Simulation summary

| Crystal | Symmetry | Case | observed | Functional | Result |
|---|---|---|---|---|---|
| LaRu3B2 | P6/mmm, hexagonal | compare: mixture | volume = 13.63 Å³/atom (diffraction) | GGA-PBEsol | volume calculated with the PBEsol functional 13.29 Å3/atom; E_f (PBEsol) -0.411 eV per atom |
| perchloric anhydride (Cl2O7) | C2/c, monoclinic | - | - | r²SCAN+D4 | cell volume per atom 14 Å3/atom |
| BaCoSiO4 | R3 | - | - | r²SCAN+U | net magnetic moment μ 0.0 Bohr magnetons per atom |
| Ba2SrTeO6 | R-3 | - | - | HSEsol | formation energy -2.5 eV per atom |
| chlorine nitrate (NO3Cl) | P212121, orthorhombic | - | - | r²SCAN+D4 | mass per unit volume 2.09 g/cm^3; ΔE vs. competing phases 53 meV/atom |
| SrSnN2 | R-3m | - | - | r²SCAN | mass per unit volume 6.74 g/cm^3; cohesive energy (E_coh) 4.07 eV per atom |
| LiC4N3 | C2/m, monoclinic | spin-unpolarized | - | r²SCAN+rVV10 | formation energy 0.1 eV per atom |
| TaNb2Os4Ir | P2/m, monoclinic | - | - | r²SCAN | cell volume per atom 16 Å3/atom |